Simulation summary

* alpha-quartz SiO2 in P3221: BKS (force field) V/N 12.7 Å^3/atom; vs lab value: volume = 12.58 Å³/atom (298 K, diffraction)
* TiSe2O6 in P21/c, under biaxial strain of +0.8% in the (001) plane: MACE-MPA-0 (machine-learned potential) total energy per atom referenced to zero strain 0.410 meV per atom, average in-plane stress (σ_xx + σ_yy)/2 (tensile > 0) 0.547 GPa
* pyrochlore La2Sn2O7, biaxially strained by -4.5% in the (001) plane, cell otherwise fixed: PET-MAD-S 1.6+D3(BJ) (machine-learned potential) total energy per atom referenced to zero strain 73.73 meV per atom, average in-plane stress (σ_xx + σ_yy)/2 (tensile > 0) -20.98 GPa
* YTiZr2 in P3m1, biaxially strained by -1.5% in the (0001) plane, cell otherwise fixed: PET-OMAD-S (machine-learned potential) total energy per atom referenced to zero strain 5.720 meV per atom, average in-plane stress (σ_xx + σ_yy)/2 (tensile > 0) -2.782 GPa
* ZrPCl in P3m1, -2.4% biaxial strain in the (0001) plane: PET-OMAD-S+D3(BJ) (machine-learned potential) total energy per atom referenced to zero strain 10.21 meV per atom, average in-plane stress (σ_xx + σ_yy)/2 (tensile > 0) -3.218 GPa
* La3Al3N2O6 in Cm: DFT (PBEsol) a-axis lattice constant 12.15 Å, lattice parameter b 5.846 Å, c lattice constant 7.157 Å, density ρ 4.948 g/cm3, mean nearest-neighbour (NN) spacing 1.914 Å, β (conventional cell) 124.8 degrees
* Al5InN6 in P4/mmm: PET-MAD-S 1.6 (machine-learned potential) isotropic shear modulus μ (Hill approximation) 167.0 GPa, VRH Young's modulus 407.0 GPa, C11 534.4 GPa, C12 44.77 GPa, C13 165.3 GPa, C33 355.7 GPa
* YAlP2 in P3m1, on the lattice of InAlP2: DFT (LDA) calculated band gap E_g 1.11 eV
* tau-MnAl in P4/mmm: RPBE magnetic moment 1.20 Bohr magnetons per atom
* ordered Al0.8In0.2N in R-3m: DFT (PBEsol) (remark: doubtful) directionally averaged hole effective mass (harmonic mean) 0.640 m_0
* NbTi3Si2Ge2 in Pmmm: PET-OMat-S (machine-learned potential) V/N 15.8 Å^3/atom
* Na2FeS2O6 in C2/m: PBE+U maximum site-projected spin moment 3.760 μ_B
* MgGaAlSe4 in I-4, under 4 GPa pressure: DFT (r2SCAN) a-axis lattice constant 5.574 Å, c lattice constant 10.58 Å, density ρ 4.414 g/cm3, mean nearest-neighbour (NN) spacing 2.393 Å, distance from gallium to the closest atom in its first coordination shell 2.393 Å, longest Ga–X distance (X = first-shell neighbor) 2.393 Å
* Ga2AlPAs2 in Imm2, under biaxial strain of -0.5% in the (001) plane: DFT (PBE) (remark: doubtful) ⟨ε_∞⟩ 11.42, long-wavelength index of refraction (isotropic average) 3.380
* Al4HfTiO10 in Amm2: DFT (r2SCAN) directionally averaged hole effective mass (harmonic mean) 1.071 m_0
* Mg3GaAlO6 in R3m, +1.5% uniaxial deformation along [0001]: DFT (PBE) (remark: doubtful) directionally averaged hole effective mass (harmonic mean) 2.752 m_0